{"formula": "CoIrAl2 intermetallic", "sg": "Fm-3m", "case": "with the lattice vectors of LiIrAl2", "xc": "PW91", "DOS near E_F (about ±0.2 eV) [states/eV per atom]": 0.422, "avg. Fermi velocity v_F [10⁵ m/s]": 3.798, "spin polarization near E_F [%]": 44.08, "largest local magnetic moment (spin contribution) [μ_B]": 0.272}
{"formula": "rhodochrosite (MnCO3)", "sg": "R-3c", "case": "under biaxial strain of -1% in the (10-10) plane", "xc": "GGA-PBE", "largest local magnetic moment (spin contribution) [μ_B]": 4.812, "expt.": "unstrained MnCO3 (calcite, R-3c): ordered moment = 5 μB (for Mn)"}
{"formula": "SrFeCO2", "sg": "P4/mmm", "xc": "rev-vdW-DF2", "DOS near E_F (about ±0.2 eV) [states/eV per atom]": 0.376, "spin polarization near E_F [%]": -4.17, "largest local magnetic moment (spin contribution) [μ_B]": 1.963}
{"formula": "Ge3N4", "sg": "P63/m", "case": "at a pressure of 20 GPa", "xc": "GGA-PBEsol", "length of lattice vector a [angstrom]": 7.795, "cell parameter along the c axis [angstrom]": 3.005, "density [g/cm³]": 5.753, "average nearest-neighbor distance [angstrom]": 1.786, "mean distance between the germanium site and the 4 closest atoms [angstrom]": 1.791, "expt.": "Ge3N4 (rhombohedral, R-3) at ambient pressure: density = 5.25 g/cm³ (pycnometry); Ge3N4 (β, P63/m) at ambient pressure: a = 8.028, c = 3.077 Å"}
{"formula": "wurtzite MgTe", "sg": "P63mc", "case": "+1.6% biaxial strain in the (11-20) plane", "xc": "PET-MAD-S 1.6 (machine-learned potential)", "ΔE vs. the undeformed cell [meV per atom]": 3.020, "⟨σ_∥⟩ (tension positive) [GPa]": 0.868}
{"formula": "Hf4Ti2CN5", "sg": "P-3m1", "xc": "PET-OMAD-S (machine-learned potential)", "frequency of the lowest Γ-point optical mode (negative values denote imaginary frequencies) [cm-1]": 53.29}
{"formula": "zinc sulfide (ZnS)", "sg": "P3m1", "xc": "HSE06@PBE", "theoretical bandgap [eV]": 3.33, "expt.": "ZnS (β, F-43m): band gap = 3.54 eV (300 K)"}
{"formula": "InAl3As4", "sg": "P-4m2", "case": "on the lattice of GaAl3As4", "xc": "GW (G₀W₀@PBE)", "theoretical bandgap [eV]": 1.86}
{"formula": "1T-PtTe2", "xc": "vdW-DF", "remark": "doubtful: it relaxed to a cell whose proportions differ from the given one's by over 8%", "frequency of the lowest Γ-point optical mode (negative values denote imaginary frequencies) [cm-1]": 102.2}
{"formula": "BiSbSe2Te", "sg": "P2/m", "xc": "PBE+D3(BJ)", "cell volume per atom [Å3/atom]": 28.9}
{"formula": "As", "case": "sheet, +1% biaxial strain in its plane", "xc": "LDA", "ΔE vs. the undeformed cell [meV per atom]": 2.109, "average in-plane stress (tensile positive) [N/m]": 0.861}
{"formula": "lanthanum scandium manganese oxide (LaScMn2O6)", "sg": "P-3m1", "xc": "LAK", "remark": "doubtful: it includes the strain energy of another functional's geometry", "E_form [eV/atom]": -2.95}
{"formula": "ordered Ta0.375Nb0.625N", "sg": "P3m1", "xc": "r²SCAN", "DOS near E_F (about ±0.4 eV) [states/eV per atom]": 0.077}
{"formula": "WNbS2Se2", "sg": "P3m1", "case": "under biaxial strain of +1.6% in the (0001) plane", "xc": "PBE+D3(BJ)", "cell volume per atom [Å3/atom]": 19.8}
{"formula": "MnP-type CrP", "xc": "r²SCAN", "bulk elastic modulus [GPa]": 206}
{"formula": "In3P2As", "sg": "P3m1", "xc": "GW (G₀W₀@PBEsol)", "theoretical lowest direct bandgap [eV]": 0.639}
{"formula": "indium antimonide (InSb)", "sg": "Pmmn", "case": "ε = -2.25% along [100], all other strain components zero", "xc": "PBE+D3(BJ)", "DOS near E_F (about ±0.2 eV) [states/eV per atom]": 0.402, "avg. Fermi velocity v_F [10⁵ m/s]": 10.68}
{"formula": "CoPdCu intermetallic", "sg": "P-3m1", "xc": "MACE-MPA-0 (machine-learned potential)", "elastic tensor component C44 [GPa]": 57.21, "Poisson's ratio (Voigt–Reuss–Hill average)": 0.321, "longitudinal acoustic velocity (polycrystalline average) [km s⁻¹]": 5.119, "transverse wave speed c_T in a polycrystalline solid [km s⁻¹]": 2.627, "Debye temperature (elastic) [K]": 371.7}
{"formula": "Cd4Zn2S3Se3", "sg": "P3m1", "xc": "GGA-PBEsol", "hole conductivity effective mass (directional harmonic mean) [m0]": 0.272, "G_H [GPa]": 19.09, "polycrystalline Young's modulus (Hill) [GPa]": 51.73, "elastic tensor component C11 [GPa]": 82.75, "elastic tensor component C12 [GPa]": 47.32}
{"formula": "strontium manganese arsenide (SrMn2As2)", "sg": "P-3m1", "case": "ferromagnetic (11-20) planes stacked antiferromagnetically", "xc": "GGA-PBEsol", "density [g/cm³]": 5.389, "average nearest-neighbor distance [angstrom]": 2.586}
{"formula": "ordered SnSe1.5S0.5", "sg": "Cm", "xc": "SevenNet-l3i5+D3(BJ) (machine-learned potential)", "G_H [GPa]": 15.88, "polycrystalline Young's modulus (Hill) [GPa]": 40.47, "Poisson's ratio (Voigt–Reuss–Hill average)": 0.274}
{"formula": "Ga2TeSe", "sg": "P3m1", "case": "+1.6% uniaxial strain along [11-20], other dimensions held", "xc": "PBE+D3(BJ)", "average nearest-neighbor distance [angstrom]": 2.521, "shortest center-to-vertex distance in the Ga coordination polyhedron [angstrom]": 2.443, "longest Ga bond length in the first coordination shell [angstrom]": 2.653}
{"formula": "cubic BaTiO3", "xc": "GW (G₀W₀@PBE)", "theoretical bandgap [eV]": 3.04, "expt.": "band gap = 3.41 eV (thermal gap from high-temperature equilibrium conductivity (above 600 C), conductivity minimum vs PO2)"}
{"formula": "Ga4N3Cl3", "case": "2D form", "xc": "HSE06@PBE", "theoretical bandgap [eV]": 3.69}
{"formula": "NaCuSe", "sg": "P4/nmm", "case": "+2% uniaxial strain along [110]", "xc": "GGA-PBEsol", "length of lattice vector a [angstrom]": 4.049, "cell parameter along the c axis [angstrom]": 6.783, "density [g/cm³]": 4.944, "average nearest-neighbor distance [angstrom]": 2.654, "shortest center-to-vertex distance in the Cu coordination polyhedron [angstrom]": 2.514, "longest Cu bond length in the first coordination shell [angstrom]": 2.514, "expt.": "unstrained NaCuSe (P4/nmm): a = 4.1, c = 6.82 Å (diffraction)"}
{"formula": "2H-WSe2", "sg": "P63/mmc", "case": "+3% biaxial strain in the (0001) plane, other dimensions held", "xc": "GFN1-xTB (tight binding)", "ΔE vs. the undeformed cell [meV per atom]": 20.64, "⟨σ_∥⟩ (tension positive) [GPa]": 5.506}
{"formula": "Sn3GeSi2N8", "sg": "Imm2", "xc": "HSE06@PBE", "theoretical bandgap [eV]": 2.05}
{"formula": "Ge2Ga2Te5", "sg": "P-3m1", "case": "under biaxial strain of +1.5% in the (0001) plane", "xc": "rev-vdW-DF2", "remark": "doubtful", "DOS near E_F (about ±0.2 eV) [states/eV per atom]": 0.382, "ΔE vs. the undeformed cell [meV per atom]": 2.653}
{"formula": "cobalt copper silicide (CoCuSi2)", "sg": "Pmc21", "case": "under biaxial strain of +2.25% in the (001) plane", "xc": "GGA-PBEsol", "length of lattice vector a [angstrom]": 3.398, "unit-cell parameter b [angstrom]": 5.784, "cell parameter along the c axis [angstrom]": 5.070, "density [g/cm³]": 5.955, "average nearest-neighbor distance [angstrom]": 2.288, "shortest center-to-vertex distance in the Co coordination polyhedron [angstrom]": 2.251}
{"formula": "neodymium nickel arsenide (Nd2Ni12As7)", "sg": "P-6", "xc": "GGA-PBE", "length of lattice vector a [angstrom]": 9.388, "cell parameter along the c axis [angstrom]": 3.895}
{"formula": "hafnium selenide (HfSe2)", "sg": "P42/nmc", "xc": "SevenNet-l3i5 (machine-learned potential)", "cell volume per atom [Å3/atom]": 23.9}
{"formula": "rocksalt LaN", "sg": "Fm-3m", "case": "uniaxial [001] strain of -2.4%", "xc": "r²SCAN+rVV10", "ΔE vs. the undeformed cell [meV per atom]": 6.735, "uniaxial stress (tension positive) [GPa]": -4.754}